Calculated properties

At the HSE level, lead disulfide (PbS2) (No. 140) shows a cell volume per atom of 24 A^3/atom. At the r²SCAN level, chalcopyrite InAlAs2 (I-42d) shows a cell volume per atom of 25 A^3/atom. At the r²SCAN+rVV10 level, Ba2In5As5 (No. 62) shows a cell volume per atom of 28 A^3/atom. In experiments on it, the volume is 28.03 Å³/atom (293 K, diffraction). At the vdW-DF3-opt2 level, Tl2Ge7S8 (No. 14) shows a cell volume per atom of 22 A^3/atom. At the r²SCAN level, K2Ra2BaO4 (No. 12) shows a cell volume per atom of 24 A^3/atom. At the r²SCAN+U level, PtTi2O6 (No. 62) shows a cell volume per atom of 12 A^3/atom. According to r²SCAN+rVV10, Li3Sb(OH)6F2 (No. 12) has a cell volume per atom of 8 A^3/atom. According to r²SCAN, Gd3ScO6 (No. 36) has a cell volume per atom of 14 A^3/atom. At the HSE level, Sr2HfTiO6 (No. 14) shows a cell volume per atom of 13 A^3/atom. According to HSE, Cu2BeSnSe4 (No. 82) has a cell volume per atom of 22 A^3/atom. According to r²SCAN+rVV10, BaSc4Os2Sn (No. 63) has a cell volume per atom of 24 A^3/atom. According to r²SCAN, Zn2Ga2S5 (No. 5) has a cell volume per atom of 21 A^3/atom.